{"formula": "Ga4NP2As", "sg": "I-42m", "xc": "DFT-r2SCAN", "heat of formation [eV atom⁻¹]": -0.43}
{"formula": "cubic perovskite CsHgF3", "case": "biaxial ε∥ = -1.2%, (111) plane", "xc": "PBEsol+D3(BJ)", "V/N [Å³ per atom]": 18.1, "observed": "unstrained CsHgF3 (Pm-3m): volume = 19.09 Å³/atom (diffraction)"}
{"formula": "PbTa2O6", "sg": "P4/mmm", "case": "uniaxial strain ∥ [001]: +0.75%", "xc": "HLE16", "one-third of the trace of the high-frequency dielectric tensor": 5.883, "static refractive index n(0) averaged over directions": 2.426, "double refraction (ne − no)": -0.038}
{"formula": "InAuSn", "sg": "F-43m", "xc": "DFT-HSE06", "elastic constant C44 [GPa]": 18.09, "isotropic Poisson ratio (VRH)": 0.379, "polycrystalline longitudinal elastic wave velocity vl [km/s]": 3.101, "speed of sound (shear waves, polycrystal) [km/s]": 1.371, "elastic-constant Debye temperature TD [K]": 158.7}
{"formula": "HgAg2SiTe4", "sg": "I-42m", "xc": "DFT-PBEsol", "bulk modulus [GPa]": 48}
{"formula": "Ru2CoAl3", "sg": "Cmmm", "xc": "HISS", "wavenumber of the lowest-lying optical phonon at the Brillouin zone centre (negative if imaginary) [1/cm]": 153.8}
{"formula": "InAl3P2Sb2", "sg": "Cmm2", "xc": "PBE0", "bulk modulus [GPa]": 67}
{"formula": "Ta4Cr3", "sg": "P6/mmm", "case": "+3.6% [0001] uniaxial strain, lateral dimensions fixed", "xc": "BEEF-vdW", "density of states N(E) averaged over approximately EF ± 0.2 eV [states/eV per atom]": 0.855, "energy difference ΔE with respect to the unstrained lattice [meV per atom]": 21.99, "uniaxial stress (+ tensile, − compressive) [GPa]": 12.18}
{"formula": "TiGeO4", "sg": "I-4m2", "case": "biaxial ε∥ = -2.4%, (110) plane", "xc": "DFT-PBEsol", "calculated bandgap [eV]": 2.46}
{"formula": "HfCu4Al3", "sg": "P4/mmm", "xc": "HISS", "calculated bandgap [eV]": 0.00}
{"formula": "delta-Sb2Te", "case": "uniaxial strain ∥ [1-100]: -1.6%", "xc": "DFT (LDA)", "density of states N(E) averaged over approximately EF ± 0.2 eV [states/eV per atom]": 0.101, "energy difference ΔE with respect to the unstrained lattice [meV per atom]": 1.203, "uniaxial stress (+ tensile, − compressive) [GPa]": -0.794}
{"formula": "Pt2S3Te", "sg": "P3m1", "xc": "r2SCAN+D3(BJ)", "lattice constant a [Å]": 3.669, "c-axis lattice parameter [Å]": 10.30, "density [g/cm³]": 8.489, "average nearest-neighbour interatomic distance [Å]": 2.458}